Si$_2$As$_2$H$_7$ (space group P2$_1$/c) by r2SCAN => density 1.98 g cm⁻³, decomposition energy ΔE$_d$ (compound minus competing phases) 68 meV per atom, crystal binding energy relative to isolated atoms 2.83 eV/atom
(0001)-oriented MoRu$_3$ surface (space group P$\bar{6}$m2) by RPBE => RPBE adsorption energy of H -0.44 eV, E$_{ads}$ of CO (RPBE) -1.64 eV, energy of adsorption of H minus that of CO using the Hammer–Hansen–Nørskov revised PBE (RPBE) functional 1.20 eV
TlAg$_{14}$In$_7$Ga$_6$O$_{28}$ (space group P$\bar{3}$) by r²SCANh => mean atomic volume 13.5 Å^3/atom
SrZn5 (space group P6/mmm) by r2SCAN => net magnetic moment μ 0.00 μB/atom
Li$_4$AgI$_5$ (space group I$\bar{4}$) by HSE06 => computed direct band gap 4.61 eV
ordered GeSe$_{1.5}$S$_{0.5}$ (space group C2) by HSE06 => computed bandgap 2.50 eV
Sr2ZnGe2O7 (space group P-421m) by r2SCAN => bulk modulus B 86 GPa
ScGeS$_3$ (space group R$\bar{3}$) by HSE06 => computed direct band gap 2.14 eV, computed SOC-corrected band gap 2.02 eV
BaSrPb$_2$O$_6$ (space group Pmn2$_1$) by r2SCAN => bulk modulus B 119 GPa
Ta4Sb (space group P4/nmm) by r2SCAN => G 41 GPa, modulus of elasticity in tension 104 GPa
(01$\bar{1}$2)-oriented LiAuGa$_2$O$_4$ surface (space group P$\bar{3}$m1) by r2SCAN => specific surface energy 0.88 J m⁻²
α-Al2O3 (space group R-3c) by PBEsol => G 153 GPa, modulus of elasticity in tension 379 GPa; vs measured: shear modulus 163.1 GPa, Young's modulus 380 GPa (FP fiber)